DFT results

When Zr4BN3 (space group #221) is calculated with r²SCAN, the surface energy of the most stable facet and termination in the N-rich limit is 1.54 J/m^2 and the Φ (lowest-energy face, lowest-energy termination, N-rich limit) is 2.26 eV.
We ran r²SCAN on Ta2V3Si3 (112) (space group #108) and found that its surface energy per unit area is 2.48 J/m^2.
When NiCr2O4 (space group #74) is calculated with r2SCAN+U, the cell volume per atom is 10.3 Å³/atom. Measurements on NiCr2O4 (I41/amd) find a volume of 10.22 Å³/atom (200 K, diffraction).
When CsGdSiS4 (space group P212121) is calculated with r²SCAN, the ΔEf is -1.66 eV/atom.
We ran r2SCAN with the RPA's correction on a neutral O vacancy in wolframite-type ScNbO4 (space group P2/c) and found that its oxygen vacancy energy E_vac with the random-phase approximation (RPA) correction is 6.23 eV.
When Sr2As2S5 (space group #29) is calculated with r2SCAN+rVV10, the ρ is 3.71 g/cm^3, the signed distance to the hull of all other phases (positive above) is -9 meV/atom and the cohesive energy of the solid is 4.06 eV/atom.
We ran HSE06 on La4Ga2O9 (space group #14) and found that its calculated minimum direct band gap is 5.35 eV.
When Mn3FeSi4 (11-20) (space group #146) (slab: large) is calculated with r²SCAN, the adsorption energy E_ads of O at the r2SCAN level is -0.911 eV.
We ran an optimally tuned hybrid (PBE-based) on YInSe2 (space group R-3m) and found that its tuned SR EXX fraction is 29.7 % and its WF spread Ω for the orbital used to tune the hybrid is 2.86 Å².
When NbGe (space group #198) is calculated with PBEsol, the ΔEf is -0.43 eV/atom.
We ran r²SCAN on Mn2Os7 (space group P-3m1) and found that its shear modulus is 150 GPa and its E-modulus is 388 GPa.
We ran the study of adsorption in HSE06 (starting from r2SCAN's structures) on LaPdIn2 (010) (space group #63) and found that its E_ads(H) from HSE06 is -0.26 eV, its E_ads(S) from HSE06 is -2.147 eV and its hydrogen adsorption energy minus sulfur adsorption energy with the HSE06 hybrid functional is 1.89 eV.
When LuTa3O9 (space group P21/m) is calculated with HSE06, the calculated band gap is 5.00 eV.
We ran PBEsol on eta-carbide-type Ti3Zn3O (331) and found that its surface energy per unit area is 2.03 J/m^2.
We ran r2SCAN+rVV10 on HgP (001) (space group #12) and found that its depth of the valence band maximum below the vacuum level in semilocal DFT is 4.70 eV and its CBM depth below vacuum (semi-local functional) is 4.53 eV.
When HfZr2N3 (space group #164) is calculated with r²SCAN, the shear modulus is 159 GPa and the E-modulus is 397 GPa.
We ran RPBE on Sc5MgIn3 (10-10) (space group #193) and found that its ΔE_H (RPBE) is -1.10 eV.
When the (0001) surface of Zr4Al3 (space group P6/mmm) is calculated with r²SCAN, the surface energy per unit area is 2.06 J/m^2.
We ran r²SCAN on Ga16Sn7TcO32 (space group #8) (remark: the magnetic order is undecided) and found that its net magnetization is 0.09 μ_B/atom.
We ran r²SCAN on Cr2Ni (space group #136) and found that its shear modulus is 96 GPa and its E-modulus is 228 GPa.
We ran r2SCAN+rVV10 on Rb3Sc2Cl9 (space group #167) and found that its ΔEf is -2.49 eV/atom.
We ran r²SCAN on YFe2GaC (space group #63) and found that its ΔEf is -0.30 eV/atom.
When Sc2S (10-14) (space group #166) is calculated with r2SCAN+rVV10, the vacuum work function is 3.17 eV.
When Co2AlSi (space group #225) is calculated with r²SCAN, the maximum local magnetic moment is 0.74 Bohr magnetons, the magnetisation μ0M is 0.33 T, the unsigned degree of spin polarisation at EF is 56 % and the FM stabilisation energy against the most favourable competing order is 59 meV per magnetic atom.
When Mn3FeAl4 (space group I4/mmm) is calculated with r²SCAN, the maximum local magnetic moment is 3.17 Bohr magnetons, the magnetisation μ0M is 0.00 T, the unsigned degree of spin polarisation at EF is 0.00 % and the FM stabilisation energy against the most favourable competing order is -43 meV per magnetic atom.
When Ba3Bi2O6 (space group #139) is calculated with r²SCAN, the ρ is 7.23 g/cm^3, the signed distance to the hull of all other phases (positive above) is 42 meV/atom and the cohesive energy of the solid is 4.70 eV/atom.
When the (001) surface of HoCrO4Cl (space group C2/m) is calculated with band alignment in G0W0 (on r2SCAN's bands) (remark: 4f levels left out), the ionization energy (G0W0) is 9.24 eV.
When Cu8Ga7IrO16 (space group #1) is calculated with HSE06, the calculated band gap is 0.72 eV.
When Ti4Ni4Si7 (301) (space group #139) (nonmagnetic calculation) is calculated with r²SCAN, the surface energy per unit area is 1.99 J/m^2.
We ran r²SCAN on lithium at an interstitial site in La15Ni8O32 (space group #8) and found that its Eb of one added Li atom is 2.57 eV, its single-Li insertion potential is 2.57 V, its relaxation volume of one Li interstitial is 5.3 Å³ and its Li-induced change in net cell magnetic moment (one atom added) is 1 Bohr magnetons.
We ran the RPA on parting layers (on PBEsol's orbitals, with r2SCAN+rVV10's spacing and relaxation) on LaBiOS2 (space group P21/m) and found that its RPA exfoliation energy is 32.8 meV/Å².
When Hf3Pd5 (space group P4/mmm) is calculated with r²SCAN, the net magnetization is 0.00 μ_B/atom.